First-principles data

compound; symmetry; system; method; volume [Å^3/atom]; experiment
calcium iodide; Pnnm; -; TPSS; 42.8; -
AuCuSn2; P-3m1; -; PBEsol; 20.3; -
alpha-NaFeO2-type potassium bismuth sulfide; -; -; PET-OMat-S (machine-learned potential); 27.8; volume 27.18 Å³/atom (293 K, diffraction)
ZB indium phosphide; -; +1.2% [110] uniaxial strain; Vashishta (force field); 25.4; unstrained InP (F-43m): volume 25.03 Å³/atom (diffraction)
lithium niobite (LiNbO2); -; 8 GPa; PET-MAD-S 1.6 (machine-learned potential); 9.1; LiNbO2 (P63/mmc) at ambient pressure: volume 9.66 Å³/atom (diffraction)
Hf2Pd; I4/mmm; (001) plane strained biaxially by -1%; PBEsol; 18.7; unstrained Hf2Pd (I4/mmm): volume 19.48 Å³/atom (diffraction)
GaLi; Fd-3m; (001) plane strained biaxially by -1%; vdW-DF2; 17.2; unstrained GaLi (Fd-3m): volume 14.54 Å³/atom (diffraction)
NaO2Tl; R-3m; 1.5 GPa; PBEsol; 13.3; -
NaTl-type CdLi; Fd-3m; -; PBEsol; 18.1; -
CaSb2Zn2; P-3m1; -; r2SCAN; 25.5; volume 25.50 Å³/atom (diffraction)
zinc blende Si0.5Ge0.5; F-43m; (001) plane strained biaxially by -1.5%; CHGNet 0.3.0 (machine-learned potential); 22.0; -
graphite (carbon); P6_3/mmc; -; LDA; 8.5; volume 8.82 Å³/atom (diffraction)
AlAs3Ga2; Imm2; -; PET-MAD-S 1.6+D3(BJ) (machine-learned potential); 22.5; -
ordered Mg0.5Zn0.5Te; P-4m2; (001) plane strained biaxially by -1.5%; PBEsol; 30.1; -
zinc blende gallium phosphide; F-43m; 0.5 GPa; r2SCAN; 20.4; GaP (F-43m) at ambient pressure: volume 20.24 Å³/atom (diffraction)
wurtzite aluminum nitride; -; -; PBE; 10.7; volume 10.43 Å³/atom (diffraction)
PtS; P42/mmc; -1.5% uniaxial strain along [001]; r2SCAN; 18.7; unstrained PtS (P42/mmc): volume 18.36 Å³/atom (diffraction)
La3P4Sc; Pm-3m; -; PET-OMAD-S (machine-learned potential); 25.1; -
delta-TiH2; Fm-3m; -3% biaxial strain in the (001) plane; PBEsol; 6.9; unstrained TiH2 (Fm-3m): volume 7.25 Å³/atom (diffraction)
antifluorite rubidium selenide; -; -; r2SCAN; 43.5; volume 42.97 Å³/atom (diffraction)
CuNbPtRu; P4mm; -; PBEsol; 14.4; -
ordered Sr0.5Ca0.5S; P4/mmm; -; LDA; 23.7; -
As2CaZn2; P-3m1; -; PBE; 21.4; volume 21.03 Å³/atom (diffraction)
TiWGe; R3m; -; r2SCAN; 16.0; -
wurtzite gallium nitride; P6_3mc; -; PET-OMat-S+D3(BJ) (machine-learned potential); 11.5; volume 11.52 Å³/atom (diffraction)
lithium nitrate; R-3c; -; SevenNet-0 (machine-learned potential); 10.1; -
B4N3P; Cm; -; PET-OMAD-S (machine-learned potential); 7.3; -
D022 titanium trialuminide; -; -; r2SCAN; 15.6; -
rhombohedral Sb; R-3m; -2.25% biaxial strain in the (10-10) plane; PBE+D4; 28.9; unstrained Sb (R-3m): volume 30.21 Å³/atom (299 K, diffraction)
cadmium sulfide; Cmc2_1; -; PBE; 26.2; CdS (F-43m): volume 24.81 Å³/atom (diffraction)
epsilon-iron monosilicide; P2_13; -; r2SCAN+rVV10; 10.6; -
K2PtCl6-type rubidium hexachlorotitanate; -; -; LDA; 24.2; volume 27.13 Å³/atom (diffraction)